{"formula": "trigonal Y3Tl2Zn", "sg": "#164", "xc": "DFT-PBEsol", "volume per atom [Å^3/atom]": 24.8}
{"formula": "TaWN", "sg": "P3m1", "xc": "RPBE", "volume per atom [Å^3/atom]": 13.1}
{"formula": "SiC", "sg": "P-6m2", "xc": "DFT (LDA)", "volume per atom [Å^3/atom]": 8.9, "experiment": "SiC (24-layer polytype, R3m): volume = 10.37 Å³/atom (diffraction)"}
{"formula": "double perovskite barium magnesium tungstate", "xc": "DFT-PBEsol", "volume per atom [Å^3/atom]": 13.1, "experiment": "volume = 13.35 Å³/atom (diffraction)"}
{"formula": "trigonal AgAl", "sg": "#156", "xc": "DFT-PBE", "volume per atom [Å^3/atom]": 17.2, "experiment": "AgAl (R-3m): volume = 17.18 Å³/atom (diffraction)"}
{"formula": "MgO (magnesium oxide)", "xc": "PET-MAD-S 1.6 (machine-learned potential)", "volume per atom [Å^3/atom]": 9.3, "experiment": "volume = 9.35 Å³/atom (300 K, diffraction)"}
{"formula": "zinc-blende InSb", "sg": "F-43m", "xc": "DFT (LDA)", "volume per atom [Å^3/atom]": 33.3, "experiment": "volume = 33.98 Å³/atom (diffraction)"}
{"formula": "B2 ScRu", "sg": "Pm-3m", "xc": "PET-MAD-S 1.6 (machine-learned potential)", "volume per atom [Å^3/atom]": 16.3, "experiment": "volume = 16.43 Å³/atom (diffraction)"}
{"formula": "ZrVC2", "sg": "R-3m", "xc": "AM05", "volume per atom [Å^3/atom]": 10.6}
{"formula": "NaNO2", "sg": "Imm2", "case": "+1% biaxial strain in the (010) plane", "xc": "DFT-PBEsol", "volume per atom [Å^3/atom]": 13.5, "experiment": "unstrained NaNO2 (Imm2): volume = 13.92 Å³/atom (diffraction)"}
{"formula": "cubic OsSe2 (osmium diselenide)", "sg": "#205", "xc": "SCAN", "volume per atom [Å^3/atom]": 17.4, "experiment": "volume = 17.52 Å³/atom (diffraction)"}
{"formula": "half-Heusler ScNiSb", "sg": "#216", "case": "+0.5% equibiaxial strain in (111)", "xc": "PET-OMat-S (machine-learned potential)", "volume per atom [Å^3/atom]": 19.1}